Simulation summary

compound	space group	system	theory	remark	result	expt.
trigonal YLa₂O₃	P-3m1	+2.4% equibiaxial strain in (0001)	WC	-	N(E) within ~0.2 eV of E_F 0.447 states/eV per atom	-
monoclinic HfK₂Cl₂I₄	C2/m	+1.2% uniaxial deformation along [001]	r²SCAN	without LO-TO splitting	highest phonon wavenumber at q = 0 (without LO–TO splitting) 296 cm⁻¹	-
trigonal AlLaCN₂O₂	P3m1	-	LDA	-	formation energy per atom -1.74 eV atom⁻¹	-
monoclinic TaLaO₄	P2/c	-	HSE06	-	theoretical E_g 5.55 eV	-
rhombohedral Al₃AgZr₂	R-3m	-	AM05	-	N(E) within ~0.2 eV of E_F 0.838 states/eV per atom	-
Sr2TaNbF14	Pm	-	r2SCAN+D3(BJ)-ATM	-	theoretical E_g 5.42 eV	-
Cu3Al5	Fmm2	-	PBEsol	-	electrical resistivity at 300 K 6.5 uOhm cm	-
ScZrRuFe	F-43m	-1.5% biaxial strain in the (001) plane	HSE06	without LO-TO splitting	highest phonon wavenumber at q = 0 (without LO–TO splitting) 289 cm⁻¹	-
trigonal Zn₄BeMgTe₆	P3m1	-	PET-OMat-S (machine-learned potential)	-	elastic stiffness c44 16.91 GPa; ν_H 0.300; longitudinal wave velocity of the polycrystalline aggregate 3.698 km s⁻¹; transverse elastic wave velocity in the polycrystal 1.976 km s⁻¹; Debye temperature from elastic constants 213.4 K	-
V2GaC	R3m	-	LDA	-	N(E) within ~0.2 eV of E_F 0.536 states/eV per atom; average electron speed at the Fermi level 3.185 10⁵ m/s	-
monoclinic Ca₅AsP₇	Cm	-	PBEsol	-	average electron effective mass 0.46 mₑ	-
ZnS	P63mc	-	HISS	-	theoretical direct band gap 3.937 eV	ZnS (sphalerite, F-43m): band gap 3.7 eV (0 K)
rhombohedral MoPbF₆	R-3m	in the unit cell of BaMoF₆	HSE06	doubtful	theoretical E_g 2.21 eV	-
orthorhombic NiW	Cmcm	-	mBEEF	doubtful	average electron speed at the Fermi level 3.854 10⁵ m/s	-
2H-AlP	-	under 2 GPa	PET-MAD-S 1.6 (machine-learned potential)	-	average volume per atom 20.1 Å³ per atom	-
trigonal ordered HfSSe₀.₅Te₀.₅	P3m1	-	TM	doubtful: it includes the strain energy of another functional's geometry	formation energy per atom -1.39 eV atom⁻¹	-
tetragonal CaSr₂SbBrCl₂	P4/mmm	-	PET-OMAD-S (machine-learned potential)	-	K_0 31 GPa	-
hexagonal AlMoNb₂C₂	P6₃mc	-	r²SCAN	-	formation energy per atom -0.52 eV atom⁻¹	-
tetragonal Ag₄PtPd₄	I4/mmm	-	r²SCAN	-	average volume per atom 15.9 Å³ per atom	-
vacancy-ordered double perovskite HfCs₂I₆	-	-	HSE06	-	minimum optical phonon frequency ω_min at the Γ point (imaginary modes negative) 10.27 cm⁻¹	-
tetragonal CuK₄RbO₂S	P4/mmm	-	MS-B86bl	-	formation energy per atom -0.99 eV atom⁻¹	-
NaMgLa2	Pmm2	-	PBEsol	-	K_0 21 GPa	-
cubic PbZrBa₂O₆	Fm-3m	-	LDA	doubtful	directionally averaged hole effective mass (harmonic mean) 1.215 mₑ	-
tetragonal Ag₂Au₂Ca	I4/mmm	-	r²SCAN	-	formation energy per atom -0.40 eV atom⁻¹	-
Ba2LaRuO6	R-3	+2% uniaxial strain along [0001]	PET-OMat-S+D3(BJ) (machine-learned potential)	not the ground state	energy difference ΔE with respect to the unstrained lattice 1.807 meV/atom; uniaxial normal stress (compression negative) 1.706 GPa	-
trigonal NbTaHfC₃	P-3m1	-	r²SCAN	-	phonon resistivity ρ_ph perpendicular to c at room temperature 28.05 uOhm cm; e-ph resistivity at room temperature (I ∥ c) 29.62 uOhm cm; λ 0.727; 300 K electron mean free path 4.292 nm	-
triclinic Sb₃P	P-1	-	r2SCAN+D3(BJ)	-	formation energy per atom 0.09 eV atom⁻¹	-
hexagonal AlNb₂TaB₈	P6/mmm	-	r²SCAN	-	average volume per atom 9.1 Å³ per atom	-
tetragonal Sc₂BaO₂	I4/mmm	-	HSE06	without LO-TO splitting	highest phonon wavenumber at q = 0 (without LO–TO splitting) 548 cm⁻¹	-
hcp Cd	P63/mmc	-1.5% uniaxial strain along [11-20]	optPBE-vdW	-	average volume per atom 24.0 Å³ per atom	unstrained Cd (P63/mmc): volume 21.59 Å³/atom (diffraction)
3R-MoS₂	-	uniaxial [1-100] strain of +2%, laterally clamped	LDA (VWN)	-	theoretical direct band gap 1.678 eV	-
tetragonal Ni₂YGeP	I4mm	-	r²SCAN	-	phonon resistivity ρ_ph perpendicular to c at room temperature 22.47 uOhm cm; e-ph resistivity at room temperature (I ∥ c) 11.04 uOhm cm; λ 0.332; 300 K electron mean free path 8.104 nm	-